First-principles data

At the GGA-PBEsol level, the (112̄0) surface of HgSnNP (No. 156) (d_slab = 3.9 Å) shows a calculated Eg of 1.35 eV.
According to HSE06@PBE, Se₂S (No. 1) has a calculated Eg of 1.63 eV.
At the GGA-PBE level, the (111) surface of L12 HfAl₃ (No. 221) (d_slab = 11.7 Å) shows a calculated Eg of 0.00 eV. Measurements on bulk HfAl3 (I4/mmm) find a band gap of 0 eV (metallic, no gap).
According to PBE0@PBE, a sheet of Bi3SbS2Te4 (Cm) (2 layers) has a calculated Eg of 1.44 eV.
According to LDA, yttrium scandium aluminum nitride (YSc₂AlN₄) (No. 8) has a calculated Eg of 0.28 eV.
According to HSE06@PBE, the (001) surface of rock salt NaF (No. 225) (d_slab = 4.7 Å) has a calculated Eg of 7.54 eV. As measured, bulk NaF (Fm-3m) has a band gap of 11.5 eV (approximate value).
According to GGA-PBE, the (112̄0) surface of wurtzite BN (d_slab = 3.8 Å) has a calculated Eg of 2.18 eV. Experiment gives bulk BN (phase not stated) a band gap of 6.4 eV (300 K, indirect).
At the GGA-PBEsol level, the (101̄0) surface of Ni-Al compound NiAl (No. 166) (d_slab = 6.2 Å) shows a calculated Eg of 0.00 eV. Measurements on bulk NiAl (CsCl structure, Pm-3m) find a band gap of 0 eV (metallic, no gap).
According to HSE06@PBE, GeSiO₄ (No. 4) has a calculated Eg of 6.18 eV.
At the HSE06@PBE level, the (110) surface of LaOF (F-43m) (8.2 Å film) shows a calculated Eg of 5.28 eV.
According to PBE+D3(BJ), In₂TeSe (No. 123) has a calculated Eg of 0.00 eV.
At the HSE06@PBE level, magnesium cadmium indium oxide (MgCdIn₄O₈) (No. 216) shows a calculated Eg of 2.72 eV.
According to HSE06@PBE, PtO2 (P63mc) has a calculated Eg of 2.84 eV. When PtO2 (P-3m1) is measured, the band gap is 1.3 eV (film, optical).
At the GGA-PBE level, the Ta-Nb-Co compound Ta₂NbCo₉ (No. 164) shows a calculated Eg of 0.00 eV.
According to rev-vdW-DF2, a (010) film of YScInN3 (about 7 Å thick (on the ordered crystal's own axes), with Lu for the outermost Y) has a calculated Eg of 1.05 eV.
According to HSE06@PBE, a sheet of alpha-GeS (2-layer) has a calculated Eg of 2.13 eV. Measurements on GeS (Pnma) find a band gap of 1.6 eV (nanostructure, 60 layers, absorption edge).
At the GGA-PBEsol level, Mo₂CSi (No. 187) shows a calculated Eg of 0.00 eV.
At the LDA level, a sheet of SnSSe (No. 186) (2-layer) shows a calculated Eg of 0.56 eV. In the lab, SnSSe (alloy, P-3m1) shows a band gap of 1.59 eV (nanostructure, diffuse reflectance).
According to GGA-PBE, the (010) surface of hafnium zirconium oxide (HfZrO₄) (No. 11) (d_slab = 5.4 Å) has a calculated Eg of 2.83 eV.
At the HSE level, a sheet of GeBiSbTe₄ (No. 160) (1L) shows a calculated Eg of 0.60 eV. In the lab, bulk GeBiSbTe4 (trigonal, R-3m) shows a band gap of 0.2 eV.
According to LDA, the (100) surface of zirconium titanium oxide (ZrTiO₄) (No. 4) (d_slab = 9.7 Å) has a calculated Eg of 2.52 eV. Experiment gives bulk ZrTiO4 (alloy, Pbcn) a band gap of 3.65 eV (diffuse reflectance at room temperature).
According to LDA, gallium phosphide (GaP) has a calculated Eg of 1.51 eV. As measured, it has a band gap of 2.3 eV (zinc-blende, indirect).
At the HSE06@PBE level, SiO₂ (No. 9) shows a calculated Eg of 7.42 eV. Measurements on SiO2 (amorphous, fused silica) find a band gap of 9.0 eV (298 K).
At the GGA-PBE level, the (001) surface of WMo₂Ge₄Si₂ (No. 12) (d_slab = 6.2 Å) shows a calculated Eg of 0.00 eV.
According to GGA-PBEsol, the (001) surface of monoclinic HfO₂ (d_slab = 5.3 Å) has a calculated Eg of 4.22 eV. Measurements on bulk HfO2 (P21/c) find a band gap of 5.9 eV.
According to GGA-PBEsol, Cd2HgS2Se (P3m1) (remark: doubtful: the gap is so narrow that the bands may be crossed or inverted) has a calculated Eg of 0.06 eV.
At the HSE06@PBE level, 1T-HfS₂ shows a calculated Eg of 1.94 eV. Measurements on it find a band gap of 1.96 eV (1T octahedral layered).
At the HSE level, the (001) surface of Si (C2/m) (11.1 Å film, hydrogen-capped) shows a calculated Eg of 1.83 eV. In the lab, bulk Si (cubic, Fd-3m) shows a band gap of 1.11 eV.
At the HSEsol level, a (100) film of titanium oxide (TiO₂) (thickness: approx. 12 Å) shows a calculated Eg of 3.15 eV.
At the r2SCAN+D3(BJ) level, S (Pbam) shows a calculated Eg of 0.00 eV. When S (Fddd) is measured, the band gap is 2.6 eV (300 K).
At the GGA-PBEsol level, the (100) surface of SnSi₂Ge₃ (No. 119) (slab thickness 8.2 Å, H-passivated) shows a calculated Eg of 0.80 eV.
According to PBE0, magnesium zinc scandium selenide (MgZnSc₄Se₈) (No. 216) has a calculated Eg of 2.15 eV.